{"formula": "K₂Be₂PAs", "sg": "P6̄m2", "xc": "DFT (r2SCAN)", "remark": "without LO-TO splitting", "highest phonon wavenumber at q = 0 (without LO–TO splitting) [cm^-1]": 581}
{"formula": "Y₃SbTe₂", "sg": "Immm", "xc": "DFT (r2SCAN)", "remark": "without LO-TO splitting", "highest phonon wavenumber at q = 0 (without LO–TO splitting) [cm^-1]": 183}
{"formula": "Sn4CdTe5", "sg": "I4", "case": "on the lattice of Sn4GeTe5", "xc": "DFT (PBEsol)", "remark": "without LO-TO splitting", "highest phonon wavenumber at q = 0 (without LO–TO splitting) [cm^-1]": 111}
{"formula": "YNiB₂", "sg": "Amm2", "case": "under an applied pressure of 4 GPa", "xc": "MACE-MPA-0 (machine-learned potential)", "remark": "without LO-TO splitting", "highest phonon wavenumber at q = 0 (without LO–TO splitting) [cm^-1]": 932}
{"formula": "Cd3HgZn2Te6", "sg": "P3m1", "xc": "PET-OMat-S (machine-learned potential)", "remark": "without LO-TO splitting", "highest phonon wavenumber at q = 0 (without LO–TO splitting) [cm^-1]": 175}
{"formula": "PNS", "sg": "P3₂", "xc": "DFT (r2SCAN)", "remark": "without LO-TO splitting", "highest phonon wavenumber at q = 0 (without LO–TO splitting) [cm^-1]": 1210}
{"formula": "MgZnO2", "sg": "P-3m1", "case": "-0.5% uniaxial strain along [0001]", "xc": "DFT (PBEsol)", "remark": "without LO-TO splitting", "highest phonon wavenumber at q = 0 (without LO–TO splitting) [cm^-1]": 646}
{"formula": "WMoPt₂", "sg": "Pmmm", "xc": "optB88-vdW", "remark": "without LO-TO splitting", "highest phonon wavenumber at q = 0 (without LO–TO splitting) [cm^-1]": 190}
{"formula": "ilmenite NiTiO₃", "sg": "R3̄", "case": "-1.5% strain applied along the [0001] axis", "xc": "rigid-ion Morse (force field)", "remark": "not the ground state; without LO-TO splitting", "highest phonon wavenumber at q = 0 (without LO–TO splitting) [cm^-1]": 813, "lab value": "unstrained NiTiO3 (R-3): highest zone-centre phonon 705 cm⁻¹ (powder, Raman spectroscopy)"}
{"formula": "Rb4SeTe", "sg": "P4/mmm", "xc": "DFT (r2SCAN)", "remark": "without LO-TO splitting", "highest phonon wavenumber at q = 0 (without LO–TO splitting) [cm^-1]": 97}
{"formula": "MgRh₂NiC", "sg": "P4/mmm", "xc": "MACE-MPA-0 (machine-learned potential)", "remark": "without LO-TO splitting", "highest phonon wavenumber at q = 0 (without LO–TO splitting) [cm^-1]": 427}
{"formula": "BaAu₃Ga", "sg": "I4mm", "xc": "DFT (PBEsol)", "remark": "without LO-TO splitting", "highest phonon wavenumber at q = 0 (without LO–TO splitting) [cm^-1]": 193}
{"formula": "SiO2", "sg": "P21/c", "xc": "DFT (PBEsol)", "remark": "without LO-TO splitting", "highest phonon wavenumber at q = 0 (without LO–TO splitting) [cm^-1]": 1190, "lab value": "SiO2 (P42/mnm): highest zone-centre phonon 966.2 cm⁻¹ (Raman)"}
{"formula": "WMoN₂", "sg": "P3m1", "xc": "PET-MAD-S 1.6 (machine-learned potential)", "remark": "without LO-TO splitting", "highest phonon wavenumber at q = 0 (without LO–TO splitting) [cm^-1]": 728}
{"formula": "Hf₂PdAl₃", "sg": "R3̄m", "xc": "hybrid DFT (HSE06)", "remark": "without LO-TO splitting", "highest phonon wavenumber at q = 0 (without LO–TO splitting) [cm^-1]": 465}
{"formula": "ScGa₄N₅", "sg": "I4̄m2", "xc": "DFT (PBEsol)", "remark": "without LO-TO splitting", "highest phonon wavenumber at q = 0 (without LO–TO splitting) [cm^-1]": 714}